{"compound": "BPt2", "space_group": "P63/mmc", "system": "Co_Pt, 1 out of 16", "method": "r2SCAN", "remark": "doubtful", "net spin moment of the cell [μB]": 1.759}
{"compound": "AgGaTe2", "space_group": "P21/c", "system": "(100) surface, 7.6 Å film", "method": "HISS+SOC", "calculated smallest direct gap [eV]": 2.569, "experiment": "bulk AgGaTe2 (I-42d): band gap 1.36 eV"}
{"compound": "CdHg3STe4Zn", "space_group": "Cm", "method": "HSE06", "remark": "doubtful: it includes the strain energy of another functional's geometry", "energy of mixing from Cd2Hg3STe4 and Zn2Hg3STe4 in the R3m structure [meV/atom]": -1.623}
{"compound": "InS", "space_group": "Pnnm", "system": "Ir_S, 1 out of 16", "method": "r2SCAN", "lattice constant a [Å]": 4.405, "lattice constant b [Å]": 10.74, "lattice constant c [Å]": 3.952, "mean distance from the doped site to its 3 nearest neighbours [Å]": 2.669, "change in volume per atom [%]": -5.983}
{"compound": "Br2Cd", "system": "Zn_Cd in a sheet, 1 out of 12", "method": "HSE12s", "calculated widest gap near the Fermi level [eV]": 4.697, "calculated gap between filled and empty levels [eV]": 4.697}
{"compound": "AlCuPt2", "space_group": "I4/mmm", "system": "neutral Vac_Cu, calculated in a cell of 32 atoms", "method": "M06-SX", "density of states within about 0.4 eV of the Fermi level [states/eV per atom]": 0.182}
{"compound": "Al3Sc4Ti", "space_group": "P4/mmm", "system": "neutral Ti_Al (site 1 of 3), calculated in a cell of 32 atoms", "method": "PBEsol", "density of states within about 0.4 eV of the Fermi level [states/eV per atom]": 0.942, "spin polarisation near the Fermi level [%]": 8.74, "net spin moment of the cell [μB]": 11.08, "largest spin moment on one atom [μB]": 1.676}
{"compound": "MnTaTi4", "space_group": "C2/m", "system": "(0 1 0)-oriented surface, film 4.4 angstroms in thickness", "method": "PBEsol", "density of states within about 0.2 eV of the Fermi level [states/eV per atom]": 1.547}
{"compound": "CoK2N6NaO12", "space_group": "Fm-3", "system": "neutral H_i, relative to the pure elements, supercell of 44 atoms", "method": "SCAN+rVV10", "remark": "doubtful: it includes the strain energy of another functional's geometry", "formation energy [eV]": 0.40}
{"compound": "Mn4PdNi5", "space_group": "Pmmm", "method": "SevenNet-l3i5 (machine-learned potential)", "remark": "doubtful: it relaxed to a cell whose proportions differ from the given one's by over 8%", "bulk modulus [GPa]": 159}
{"compound": "HfSnTe2", "space_group": "P4mm", "method": "optB88-vdW", "remark": "doubtful: the cell and its end members may not have kept one structure", "energy of mixing from HfTe and SnTe in the P4/nmm structure [meV/atom]": 236.4}
{"compound": "C2HfIn2V3", "space_group": "P3m1", "system": "(11-20)-oriented surface, film 7.6 angstroms in thickness", "method": "r2SCAN+rVV10", "calculated band gap [eV]": 0.00}
{"compound": "Co2GeMn", "space_group": "Fm-3m", "system": "Al_Ge, 1 out of 8", "method": "PET-OMat-S (machine-learned potential)", "substitution energy [eV]": -0.62}
{"compound": "Ta3Te4", "space_group": "P63/m", "method": "HISS", "density of states within about 0.4 eV of the Fermi level [states/eV per atom]": 0.250}
{"compound": "Nb5Mo4", "space_group": "P-3m1", "system": "(10-10) surface, 7.8 Å film", "method": "HSE06", "remark": "doubtful: it includes the strain energy of another functional's geometry", "surface energy [J/m²]": 3.06}
{"compound": "AuCs2O4Pd", "space_group": "Amm2", "system": "neutral Cs_i, relative to the pure elements, supercell of 32 atoms", "method": "PET-OMAD-S (machine-learned potential)", "formation energy [eV]": -2.12}